DFT results

HSE06 hybrid DFT predicts that Li₂CN₂ (R-3m, No. 166) has a calculated minimum direct band gap of 5.568 eV. r²SCANh+SOC gives MgGa₂HfO₆ (R3, No. 146) (uniaxial strain ∥ [11-20]: -2.4%) a calculated minimum direct band gap of 5.295 eV. r²SCAN+SOC gives Al₃PAsSb (Cm, No. 8) (+4.5% shear, axes [010] and [001]) a calculated minimum direct band gap of 1.082 eV. r²SCANh predicts that SnS (Cmc2₁, No. 36) has a calculated minimum direct band gap of 1.765 eV. In the lab, SnS (α, orthorhombic) shows a smallest direct gap of 1.3 eV. GW (G₀W₀@r²SCAN) gives LaTeF (R-3m, No. 166) a calculated minimum direct band gap of 2.427 eV. mTASK predicts that RbLi₂InBr₅Cl (P1, No. 1) (pressurized to 4 GPa) has a calculated minimum direct band gap of 4.792 eV. HSE06+D3(BJ) predicts that monoclinic As₂Se₃ (P2₁/c, No. 14) (uniaxial strain ∥ [001]: -2%) has a calculated minimum direct band gap of 1.997 eV, an E_strained − E_unstrained of 3.091 meV atom⁻¹ and a longitudinal stress in uniaxial tension (+) or compression (−) of -2.071 GPa. In the lab, unstrained As2Se3 (phase not stated) shows a smallest direct gap of 2.0 eV (single crystal, 300 K, optical absorption). HSE06 hybrid DFT predicts that YOBr (P4/nmm, No. 129) (in the unit cell of LaOBr) has a calculated minimum direct band gap of 4.889 eV. HSE06 hybrid DFT gives GaAl₃As₃Sb (P3m1, No. 156) a calculated minimum direct band gap of 0.904 eV. MN15 predicts that h-BN (P63/mmc) (-1.2% biaxial strain in the (0001) plane) has a calculated minimum direct band gap of 7.650 eV. In experiments on BN (hexagonal (h-BN), P63/mmc), the smallest direct gap is 6.45 eV (film, doped, 300 K, photocurrent excitation spectroscopy). mTASK predicts that PbO (Pmn2₁, No. 31) (in the unit cell of SnO) has a calculated minimum direct band gap of 3.193 eV. Measurements on unstrained PbO (P4/nmm) find a smallest direct gap of 2.84 eV (300 K, optical absorption). DD-r²SCANH predicts that MgZnS₂ (I-42d, No. 122) (pressurized to 3 GPa) has a calculated minimum direct band gap of 5.000 eV. DFT (PBEsol) gives Tl₂ZrF₆ (P-3m1, No. 164) ((0001)-plane biaxial strain: +3%) a calculated minimum direct band gap of 5.045 eV. DSH gives O1-NiO₂ (+2.4% shear, axes [1-100] and [0001]) a calculated minimum direct band gap of 3.453 eV. HSE06 hybrid DFT predicts that TaNbN₂ (Pmm2, No. 25) has a calculated minimum direct band gap of 1.264 eV. mTASK predicts that Janus SnSSe (P3m1) (+3% uniaxial strain along [11-20]) has a calculated minimum direct band gap of 2.328 eV. TPSSh predicts that GeSi2 (C2/m) has a calculated minimum direct band gap of 1.623 eV. vdW-DF predicts that fluorite CaF₂ (+1.12% shear, axes [001] and [110]) has a calculated minimum direct band gap of 7.319 eV. Experiment gives unstrained CaF2 (Fm-3m) a smallest direct gap of 12.1 eV (far-UV reflectance). HSE06 hybrid DFT predicts that GaSb (R-3m) (+1% uniaxial strain along [0001]) has a calculated minimum direct band gap of 0.596 eV. In the lab, unstrained GaSb (zinc-blende, F-43m) shows a band gap of 0.68 eV (direct). HSE06 hybrid DFT predicts that Sr₃Zn₃BiAs₂H₃ (R3, No. 146) has a calculated minimum direct band gap of 1.816 eV. DD-r²SCANH gives Sn₃Pt₂S₈Se₂ (P3m1, No. 156) (uniaxial strain ∥ [11-20]: -1%) a calculated minimum direct band gap of 2.180 eV. HSE06 hybrid DFT predicts that Pb₃S₂Se (C2/c, No. 15) has a calculated minimum direct band gap of 0.850 eV. HSE06+D3(BJ) gives ZrSn₃Se₈ (R-3m, No. 166) a calculated minimum direct band gap of 0.346 eV. GW (G₀W₀@r²SCAN) gives Ba₃SSe₂ (Immm, No. 71) a calculated minimum direct band gap of 3.579 eV. HSE06 hybrid DFT predicts that Na₃TaSe₄ (I-42m, No. 121) (pressurized to 3 GPa) has a calculated minimum direct band gap of 3.447 eV. B3LYP predicts that AlBP2 (P-4m2) (-1% biaxial strain in the (001) plane) has a calculated minimum direct band gap of 2.269 eV. DD-r²SCANH predicts that ZnBe₄SSe₄ (I-4m2, No. 119) has a calculated minimum direct band gap of 3.952 eV. HSE06 hybrid DFT predicts that SrGe2Br6 (C2/m) has a calculated minimum direct band gap of 3.452 eV. HSE06+D3 gives CClN (Pmmn) (at 3 GPa) a calculated minimum direct band gap of 7.277 eV. DFT-LDA gives LaInCN₂O₂ (P3m1, No. 156) a calculated minimum direct band gap of 2.490 eV. PBE0 predicts that Hf2CN4 (P-3m1) has a calculated minimum direct band gap of 4.638 eV. HSE06+D3(BJ) predicts that HfPt₂Se₅Te (P3m1, No. 156) ((0001)-plane biaxial strain: -2.4%) has a calculated minimum direct band gap of 1.409 eV.